First-principles data

U2ReH6 in Fm-3m by GGA-PBE -> cell volume per atom 10.5 Å³ per atom
Be9AlC5 in R-3m, no. 166 by r²SCAN -> calculated density 2.53 g/cm^3, energy of cohesion 5.32 eV atom⁻¹
NaHS in R3m by r²SCAN -> heat of formation -0.81 eV atom⁻¹ [lab value: NaHS (trigonal, R-3m): formation enthalpy -236 kJ/mol (298 K)]
γ-indium sesquiselenide by r2SCAN+rVV10 -> cell volume per atom 28.9 Å³ per atom [lab value: volume 28.22 Å³/atom (diffraction)]